Computed values

| Compound | Space group | Functional | Result | experiment |
|---|---|---|---|---|
| orthorhombic ZrZn | Pmma | PBEsol | volume per atom 17.9 A^3/atom | ZrZn (Pm-3m): volume 18.56 Å³/atom (diffraction) |
| InGaAsBi | R3m | PET-OMat-S (machine-learned potential) | Voigt–Reuss–Hill shear modulus 22.61 GPa; E_VRH 57.24 GPa; elastic stiffness coefficient c11 76.23 GPa; elastic stiffness coefficient c12 28.29 GPa; elastic stiffness coefficient c13 18.57 GPa; elastic stiffness coefficient c33 83.36 GPa | - |